{"compound": "rhombohedral germanium(II) telluride", "method": "r2SCAN+rVV10", "C33 [GPa]": 40.73, "C44 [GPa]": 34.34, "isotropic Poisson ratio (VRH)": 0.193, "isotropic aggregate VP [km s⁻¹]": 3.503, "transverse wave speed cT in a polycrystalline solid [km s⁻¹]": 2.161, "θD from elastic constants [K]": 236.2, "experiment": "Poisson's ratio = 0.27 (resonant ultrasound spectroscopy at room temperature), longitudinal speed of sound = 3.3 km/s (polycrystal, resonant ultrasound spectroscopy), transverse speed of sound = 1.8 km/s (polycrystal, resonant ultrasound spectroscopy), Debye temperature = 166 K (calorimetric, low-temperature limit)"}
{"compound": "Li2ZrWO6", "space_group": "P4/m", "method": "PBE+U", "C33 [GPa]": 434.8, "C44 [GPa]": 54.08}
{"compound": "GeSi3C4", "space_group": "P3m1", "method": "DFT (PBE)", "C33 [GPa]": 503.5, "C44 [GPa]": 149.1}
{"compound": "tetragonal perovskite LiLaTi2O6", "method": "DFT (PBE)", "C33 [GPa]": 303.9, "C44 [GPa]": 67.68, "isotropic Poisson ratio (VRH)": 0.295, "isotropic aggregate VP [km s⁻¹]": 7.844, "transverse wave speed cT in a polycrystalline solid [km s⁻¹]": 4.230, "θD from elastic constants [K]": 617.2}
{"compound": "wurtzite aluminium antimonide", "method": "PBE+D3", "C33 [GPa]": 113.7, "C44 [GPa]": 23.33, "isotropic Poisson ratio (VRH)": 0.268, "empirical Vickers hardness estimate [GPa]": 4.407, "isotropic aggregate VP [km s⁻¹]": 4.693, "transverse wave speed cT in a polycrystalline solid [km s⁻¹]": 2.642, "experiment": "AlSb (F-43m): Knoop hardness = 4 GPa, longitudinal speed of sound = 4.91 km/s, transverse speed of sound = 2.84 km/s; AlSb (zincblende, F-43m): Poisson's ratio = 0.33"}
{"compound": "InGaS2", "space_group": "P4/mmm", "method": "DFT (r2SCAN)", "C33 [GPa]": 140.0, "C44 [GPa]": 25.74, "isotropic Poisson ratio (VRH)": 0.316, "isotropic aggregate VP [km s⁻¹]": 4.601, "transverse wave speed cT in a polycrystalline solid [km s⁻¹]": 2.385, "θD from elastic constants [K]": 291.7}
{"compound": "SnAl2HfO6", "space_group": "P4/mmm", "method": "r2SCAN+rVV10", "C33 [GPa]": 365.9, "C44 [GPa]": 145.2, "isotropic Poisson ratio (VRH)": 0.245, "isotropic aggregate VP [km s⁻¹]": 7.315, "transverse wave speed cT in a polycrystalline solid [km s⁻¹]": 4.253, "θD from elastic constants [K]": 653.2}
{"compound": "KAs4O6I", "space_group": "P6/mmm", "method": "DFT (PBEsol)", "C33 [GPa]": 27.44, "C44 [GPa]": 2.22, "isotropic Poisson ratio (VRH)": 0.314}
{"compound": "delafossite ScAgO2", "space_group": "R-3m", "method": "optB88-vdW", "C33 [GPa]": 332.8, "C44 [GPa]": 8.16, "isotropic Poisson ratio (VRH)": 0.376}
{"compound": "Zn2HfSnO6", "space_group": "R3", "method": "DFT (PBEsol)", "C33 [GPa]": 252.9, "C44 [GPa]": 76.53, "isotropic Poisson ratio (VRH)": 0.313, "isotropic aggregate VP [km s⁻¹]": 6.158, "transverse wave speed cT in a polycrystalline solid [km s⁻¹]": 3.211, "θD from elastic constants [K]": 475.5}
{"compound": "SnGeC12", "space_group": "R3m", "method": "GFN1-xTB (tight binding)", "C33 [GPa]": 713.8, "C44 [GPa]": 94.67, "isotropic Poisson ratio (VRH)": 0.274, "isotropic aggregate VP [km s⁻¹]": 10.44, "transverse wave speed cT in a polycrystalline solid [km s⁻¹]": 5.826, "θD from elastic constants [K]": 986.8}
{"compound": "rutile magnesium difluoride", "space_group": "P4_2/mnm", "system": "in the unit cell of CoF2", "method": "DFT (PBEsol)", "C33 [GPa]": 169.9, "C44 [GPa]": 51.38, "isotropic Poisson ratio (VRH)": 0.262, "isotropic aggregate VP [km s⁻¹]": 7.033, "transverse wave speed cT in a polycrystalline solid [km s⁻¹]": 3.994, "θD from elastic constants [K]": 588.5, "experiment": "unstrained MgF2 (P42/mnm): Poisson's ratio = 0.276 (single crystal), Debye temperature = 626 K (single crystal, 173 K, from elastic constants); unstrained MgF2 (rutile, P42/mnm): longitudinal speed of sound = 7.41 km/s (polycrystal, 298 K, ultrasonic pulse), transverse speed of sound = 4.14 km/s (polycrystal); unstrained MgF2 (tetragonal, P42/mnm): C33 = 199 GPa (single crystal, 298 K), C44 = 56.4 GPa (single crystal, 298 K)"}
{"compound": "KLaTi2O6", "space_group": "P4/mmm", "method": "DFT (PBEsol)", "C33 [GPa]": 380.6, "C44 [GPa]": 113.4}
{"compound": "K4ZnSbAs", "space_group": "R3m", "method": "DFT (PBE)", "C33 [GPa]": 34.59, "C44 [GPa]": 3.19}
{"compound": "Ca3MgO4", "space_group": "P4/mmm", "method": "DFT (LDA)", "C33 [GPa]": 258.6, "C44 [GPa]": 88.50, "isotropic Poisson ratio (VRH)": 0.212, "isotropic aggregate VP [km s⁻¹]": 8.455, "transverse wave speed cT in a polycrystalline solid [km s⁻¹]": 5.110, "θD from elastic constants [K]": 726.5}
{"compound": "AlP (aluminum monophosphide)", "space_group": "R-3m", "method": "DFT (PBE)", "C33 [GPa]": 172.1, "C44 [GPa]": 35.60, "isotropic Poisson ratio (VRH)": 0.254, "empirical Vickers hardness estimate [GPa]": 6.560, "isotropic aggregate VP [km s⁻¹]": 7.668, "transverse wave speed cT in a polycrystalline solid [km s⁻¹]": 4.402, "experiment": "AlP (zincblende, F-43m): Knoop hardness = 500 kgf/mm²"}
{"compound": "BaSrOSe", "space_group": "P4/mmm", "method": "DFT (PBE)", "C33 [GPa]": 85.26, "C44 [GPa]": 22.91, "isotropic Poisson ratio (VRH)": 0.235, "isotropic aggregate VP [km s⁻¹]": 4.288, "transverse wave speed cT in a polycrystalline solid [km s⁻¹]": 2.522, "θD from elastic constants [K]": 275.1}
{"compound": "La2GeBr2", "space_group": "R-3m", "method": "DFT (LDA)", "C33 [GPa]": 32.66, "C44 [GPa]": 10.79, "isotropic Poisson ratio (VRH)": 0.270}
{"compound": "Sn (elemental tin)", "space_group": "P6_3/mmc", "method": "DFT (PBE)", "C33 [GPa]": 72.93, "C44 [GPa]": 18.35, "isotropic Poisson ratio (VRH)": 0.244, "empirical Vickers hardness estimate [GPa]": 3.220, "isotropic aggregate VP [km s⁻¹]": 3.451, "transverse wave speed cT in a polycrystalline solid [km s⁻¹]": 2.009, "experiment": "Sn (I41/amd): Poisson's ratio = 0.36, Vickers hardness = 5 kgf/mm², or 0.049 GPa (typical value), longitudinal speed of sound = 3.32 km/s (293 K, isotropic solid), transverse speed of sound = 1740 m/s, or 1.74 km/s"}
{"compound": "S (elemental sulfur)", "space_group": "P3_121", "method": "PBEsol+D3", "C33 [GPa]": 128.8, "C44 [GPa]": 28.39, "isotropic Poisson ratio (VRH)": 0.251, "isotropic aggregate VP [km s⁻¹]": 3.978, "transverse wave speed cT in a polycrystalline solid [km s⁻¹]": 2.293, "θD from elastic constants [K]": 275.6, "experiment": "S (amorphous, glassy): Poisson's ratio = 0.379 (273 K); S (orthorhombic, Fddd): Debye temperature = 165 K (0 to 10 K, calorimetric)"}
{"compound": "SrCaSn2O6", "space_group": "P4/mmm", "method": "DFT (r2SCAN)", "C33 [GPa]": 330.5, "C44 [GPa]": 82.89, "isotropic Poisson ratio (VRH)": 0.259, "isotropic aggregate VP [km s⁻¹]": 7.167, "transverse wave speed cT in a polycrystalline solid [km s⁻¹]": 4.087, "θD from elastic constants [K]": 572.6}
{"compound": "3R-tungsten(IV) selenide", "method": "rVV10", "C33 [GPa]": 51.46, "C44 [GPa]": 13.73}
{"compound": "hexagonal zinc monoselenide", "method": "PBE+D3(BJ)", "C33 [GPa]": 122.6, "C44 [GPa]": 21.85, "isotropic Poisson ratio (VRH)": 0.315, "isotropic aggregate VP [km s⁻¹]": 4.326, "transverse wave speed cT in a polycrystalline solid [km s⁻¹]": 2.248, "θD from elastic constants [K]": 264.5, "experiment": "ZnSe (F-43m): longitudinal speed of sound = 4.37 km/s, transverse speed of sound = 2.46 km/s, Debye temperature = 271 K (calorimetric, extrapolated to 0 K); ZnSe (sphalerite, F-43m): Poisson's ratio = 0.28 (CVD material)"}
{"compound": "ZnO (zinc monoxide)", "method": "DFT (PBEsol)", "C33 [GPa]": 213.3, "C44 [GPa]": 36.26, "isotropic Poisson ratio (VRH)": 0.372, "isotropic aggregate VP [km s⁻¹]": 5.925, "transverse wave speed cT in a polycrystalline solid [km s⁻¹]": 2.673, "θD from elastic constants [K]": 393.6, "experiment": "C33 = 211 GPa, C44 = 42.5 GPa (hexagonal, single crystal, 293 K), Poisson's ratio = 0.34, longitudinal speed of sound = 6.4 km/s (zincite), transverse speed of sound = 2.84 km/s (Voigt-Reuss-Hill average of measured elastic constants), Debye temperature = 416 K (wurtzite, extrapolated to 0 K)"}
{"compound": "Pb2TiSnO6", "space_group": "P4mm", "method": "rVV10", "C33 [GPa]": 52.08, "C44 [GPa]": 38.09}
{"compound": "CdZnSe2", "space_group": "P3m1", "system": "in the unit cell of CdZnS2", "method": "DFT (PBE)", "C33 [GPa]": 137.5, "C44 [GPa]": 7.07, "isotropic Poisson ratio (VRH)": 0.458, "isotropic aggregate VP [km s⁻¹]": 4.085, "transverse wave speed cT in a polycrystalline solid [km s⁻¹]": 1.135, "θD from elastic constants [K]": 135.4}
{"compound": "CaMgS2", "space_group": "R-3m", "system": "on the lattice of SrMgS2", "method": "DFT (PBEsol)", "C33 [GPa]": 98.39, "C44 [GPa]": 31.06, "isotropic Poisson ratio (VRH)": 0.215, "isotropic aggregate VP [km s⁻¹]": 6.027, "transverse wave speed cT in a polycrystalline solid [km s⁻¹]": 3.631, "θD from elastic constants [K]": 428.3}
{"compound": "Ba2ZrSnO6", "space_group": "P4/mmm", "method": "DFT (PBE)", "C33 [GPa]": 265.1, "C44 [GPa]": 87.73}
{"compound": "YGa2", "space_group": "P6/mmm", "method": "DFT (PBEsol)", "remark": "doubtful", "C33 [GPa]": 98.02}
{"compound": "anti-K2NiF4-type Ca4Bi2O", "method": "DFT (PBEsol)", "C33 [GPa]": 86.39, "C44 [GPa]": 24.49, "isotropic Poisson ratio (VRH)": 0.236, "isotropic aggregate VP [km s⁻¹]": 4.091, "transverse wave speed cT in a polycrystalline solid [km s⁻¹]": 2.404, "θD from elastic constants [K]": 268.2}
{"compound": "wurtzite cadmium(II) sulfide", "space_group": "P6_3mc", "method": "DFT (PBE)", "C33 [GPa]": 84.59, "C44 [GPa]": 14.91, "isotropic Poisson ratio (VRH)": 0.355, "isotropic aggregate VP [km s⁻¹]": 4.068, "transverse wave speed cT in a polycrystalline solid [km s⁻¹]": 1.929, "θD from elastic constants [K]": 217.7, "experiment": "C33 = 93.8 GPa (wurtzite, 300 K), C44 = 14.9 GPa, Poisson's ratio = 0.38, longitudinal speed of sound = 4.47 km/s, transverse speed of sound = 1800 m/s (hexagonal, point group 6mm, single crystal, shear mode), Debye temperature = 219 K (wurtzite, 0 K)"}
{"compound": "MgBr2", "space_group": "R-3m", "method": "PBE+D3(BJ)", "C33 [GPa]": 23.86, "C44 [GPa]": 4.87, "isotropic Poisson ratio (VRH)": 0.268}